MACE-MPA-0 (machine-learned potential) predicts that lead niobium titanium oxide (Pb2NbTiO6) (P4/mmm, #123) (+1% [110] uniaxial strain) has a volume of 13.3 Å³ per atom. PBEsol gives ordered Sn0.5Si0.5C (P3m1, #156) (-2% [0001] uniaxial strain) a volume of 12.9 Å³ per atom. PBE predicts that zinc-blende NV (F-43m, #216) (remark: not the ground state) has a volume of 11.0 Å³ per atom. Experiment gives NV (Fm-3m) a volume of 8.79 Å³/atom (diffraction). PBE+D3(BJ) gives Hg3S2Te (C2, #5) (C2 site ordering, fraction of unlike pairs = 27%) a volume of 26.3 Å³ per atom. PBEsol predicts that Mn2Pt3Ni3 intermetallic (P4mm, #99) (+2% [100] uniaxial strain) has a volume of 12.8 Å³ per atom. PBE gives NbCo2Ni intermetallic (Pmm2, #25) a volume of 12.5 Å³ per atom. revPBE predicts that B2 AgSc (Pm-3m) has a volume of 20.9 Å³ per atom. Experimentally, it has a volume of 19.86 Å³/atom (diffraction). r2SCAN predicts that ordered AgAl0.5Ga0.5Te2 (I-4, #82) has a volume of 30.7 Å³ per atom.